Co3O4 (Fd-3m), +1.5% biaxial strain in the (001) plane; PBE (remark: doubtful); lowest optical phonon at the zone centre (negative if imaginary) 160.8 cm⁻¹
Li2TaNbO6 (R3, no. 146), pressure: 1.5 GPa; PBEsol; change in volume -1.169 %
InGaS2 (P-6m2, no. 187); LDA; electron effective mass 0.15 m_e
Mg3PAs (Pmm2, no. 25), biaxial ε∥ = -1.5%, (010) plane; PBEsol; lowest optical phonon at the zone centre (negative if imaginary) 106.2 cm⁻¹
FeCr2Se4 (C2/m, no. 12); r2SCAN; volume 16.0 Å³/atom
ZrPb4Ge5 (I-4, no. 82); LAK (remark: doubtful: the gap is so narrow that the bands may be inverted); hole mass (harmonic mean over directions) 0.509 m_e
Ba3Sn3SiGe2 (R32, no. 155); PBE; density of states within about 0.2 eV of the Fermi level 0.484 states/eV per atom
Sc2InN3 (Immm, no. 71), applied [100]–[010] shear of +6.75%; PBEsol; mean distance to the nearest neighbour 2.227 Å; shortest distance from In to its first shell of neighbours 2.271 Å; longest distance from In to its first shell of neighbours 2.330 Å
LiBiSn2O6 (P4/mmm, no. 123); PBE; density 6.781 g/cm³; mean distance to the nearest neighbour 2.188 Å; lattice constant a 4.054 Å; mean distance from the Sn site to its 6 nearest neighbours 2.046 Å
Hf5SnN6 (C2/m, no. 12), biaxial ε∥ = -2.4%, (010) plane; PBEsol (remark: doubtful); shortest distance from Hf to its first shell of neighbours 2.173 Å; strain normal to the (010) plane 1.798 %
alpha-zirconium, biaxial ε∥ = -1.2%, (0001) plane; ADP (force field); volume 22.9 Å³/atom [observed: unstrained Zr (P63/mmc): volume 23.28 Å³/atom (diffraction)]
rock-salt magnesia; GW (G₀W₀@LDA); computed smallest direct gap 7.186 eV [observed: band gap 7.83 eV]
HfPdSe4 (P2/m, no. 10), in the unit cell of HfPdTe4; rev-vdW-DF2; mean distance to the nearest neighbour 2.635 Å; mean distance from the Se site to its 3 nearest neighbours 2.677 Å
K4ZnAsP (R3m), -1.5% uniaxial strain along [11-20]; MACE-MPA-0 (machine-learned potential); volume 35.4 Å³/atom
HfTa2Nb4N7 (Cm), -0.5% biaxial strain in the (001) plane; PBE; longest distance from Ta to its first shell of neighbours 2.266 Å; strain normal to the (001) plane 0.471 %
ScRuFe2O6 (R3); PET-OMat-S (machine-learned potential) (remark: without LO-TO splitting); highest zone-center phonon 600 cm-1